Calculated properties

At the DFT-PBEsol level, a nanosheet of SnAsSe3 (uniaxial strain of +1.2% in the sheet plane, transverse to the shortest primitive vector) shows an electron affinity (EA) of 4.52 eV.

At the DFT-PBEsol level, tetragonal Hg2PbS2Se in I-4m2 shows a calculated E_gap of 0.48 eV.

According to DFT-PBE, rhombohedral RuNiCo2 in R3m has a total magnetic moment per atom of 0.86 μB/atom.

At the vdW-DF-C09 level, hexagonal WTaSe2Te2 in P-6m2 (under uniaxial strain of +0.8% in the [1-100] direction) shows a calculated E_gap of 0.00 eV.

According to DFT-PBEsol, HfZr2MoN4 in Pmm2 has an E_f of -1.57 eV per atom.

According to SevenNet-0 (machine-learned potential), rhombohedral CrMoC2 in R-3m has a bulk modulus K of 251 GPa.

At the DFT-PBEsol level, tetragonal HfZr3O8 in P-4m2 (under uniaxial strain of -2% in the [110] direction) shows a total energy per atom referenced to zero strain of 6.216 meV atom⁻¹ and a stress along the uniaxial loading direction (positive for tension) of -8.843 GPa.

According to DFT-r2SCAN, B2 TaRu in Pm-3m has a density of states N(E) averaged over approximately EF ± 0.2 eV of 1.523 states/eV per atom and an average electron speed at the Fermi level of 3.454 10⁵ m/s.

According to PET-OMat-S (machine-learned potential), rhombohedral MoSn3S8 in R-3m has a polycrystalline shear modulus in the Voigt-Reuss-Hill approximation of 21.82 GPa, a Hill-averaged Young's modulus of 53.55 GPa, a C11 of 57.86 GPa, a C12 of 17.37 GPa, a C13 of 15.83 GPa and a C33 of 83.45 GPa.

At the PBE+U level, monoclinic KV2MoO8 in C2/m shows a cell volume per atom of 17.3 Å3/atom.

According to DFT (LDA), monoclinic Pt4PdNi3Si8 in Pm ((001)-plane biaxial strain: -2.4%) has a cell volume per atom of 13.2 Å3/atom.

According to HSE06@PBE, a sheet of AlCl3 (-1% biaxial strain in its plane) has an ionization potential of 8.84 eV.

At the DFT (LDA) level, a nanosheet of TiSeTe (+1% uniaxial strain along the shortest lattice vector) (remark: doubtful) shows a workfunction of 5.20 eV.

At the SevenNet-0 (machine-learned potential) level, rhombohedral Ni2CuSn in R3m ((0001)-plane biaxial strain: +2%) shows a total energy per atom referenced to zero strain of 5.274 meV atom⁻¹ and a mean biaxial stress (tension positive) of 3.353 GPa.

Experimentally, Cu2Se (F-43m) has a volume of 16.60 Å³/atom (diffraction). According to DFT-r2SCAN, cubic Cu2Se (dicopper selenide) in Pn-3m has a cell volume per atom of 23.1 Å3/atom.

At the SevenNet-0 (machine-learned potential) level, monoclinic Ag2GeS3 in Cc (remark: without LO-TO splitting) shows a highest optical phonon frequency at Γ of 383 cm⁻¹.